- K6MnF8 (Fm-3m): r2SCAN+U bulk modulus 34 GPa
- SrCd2 (Imma): r2SCAN meta-GGA ρ_calc 5.96 g cm⁻³, decomposition energy ΔE_d (compound minus competing phases) -50 meV atom⁻¹, cohesive energy of the solid 1.69 eV per atom, density of states at the Fermi level 0.60 per eV per atom
- wurtsalt ZnZrN2: r2SCAN meta-GGA mean atomic volume 12.3 Å³ per atom
- Sc3AlB (Pm-3m): RPA on RPBE's orbitals, for r2SCAN's lowest face surface energy in the random phase approximation 1.31 J m-2
- AsSe2 (C2): r2SCAN+rVV10 ρ_calc 4.83 g cm⁻³, decomposition energy ΔE_d (compound minus competing phases) 14 meV atom⁻¹, cohesive energy of the solid 2.92 eV per atom
- BaSrMgWO6 (F-43m), (110) surface: HSE06, as a correction to r2SCAN (remark: about 0.5 eV less on a face of like energy) HSE06 electron affinity 2.58 eV, ionisation energy (IE) of the most stable crystal face calculated with HSE06 6.99 eV
- Fe3Ni6Ga (P21/m), (101) surface: r2SCAN meta-GGA workfunction 4.34 eV
- SnO (Cmce): HSE06+D3 calculated smallest direct gap 2.35 eV, calculated band gap with SOC 1.86 eV, ρ_calc 6.68 g cm⁻³, decomposition energy ΔE_d (compound minus competing phases) 218 meV atom⁻¹; vs measured: SnO (P4/nmm): smallest direct gap 2.27 eV, band gap 0.7 eV (indirect, optical absorption); SnO (tP4, P4/nmm): density 6.45 g/cm³
- Ho2GaSe (Cmcm): r2SCAN meta-GGA ρ_calc 8.57 g cm⁻³, decomposition energy ΔE_d (compound minus competing phases) -11 meV atom⁻¹, density of states at the Fermi level 0.36 per eV per atom
- scheelite-type BaWO4 (I41/a): B3LYP, of the electrons alone, at long wavelengths refr. index 1.752, birefringence 0.005; vs measured: refractive index 1.84 (tetragonal, at 1064 nm)
- YNi2Si (Pnma), (110) surface, nonmagnetic calculation: r2SCAN meta-GGA surface formation energy 1.60 J m-2
- Fe2Ni2Ga (R-3m): r2SCAN meta-GGA magnetic moment 1.34 Bohr magnetons per atom
- Sm3Cu3Sb4 (I-43d), substitutional magnesium impurity at the copper site (Mg_{Cu}): a hydrogen-like model (on r2SCAN's band mass) (remark: a hydrogen-like estimate; 4f levels left out) donor level below the CBM 0.00 eV, deepest defect level measured from the nearest band edge 0.00 eV
- Rb2ZnGeTe4 (I-42m): r2SCAN+rVV10 bulk modulus 22 GPa
- BaSrYWO6 (P-1): r2SCAN+rVV10 ρ_calc 6.90 g cm⁻³, decomposition energy ΔE_d (compound minus competing phases) 55 meV atom⁻¹, cohesive energy of the solid 6.56 eV per atom
- zinc-blende BeO: HSE06 hybrid DFT E_f -2.86 eV per atom; vs measured: BeO (P63mc): formation enthalpy -609.4 kJ/mol (298 K, Kubaschewski thermochemical tables)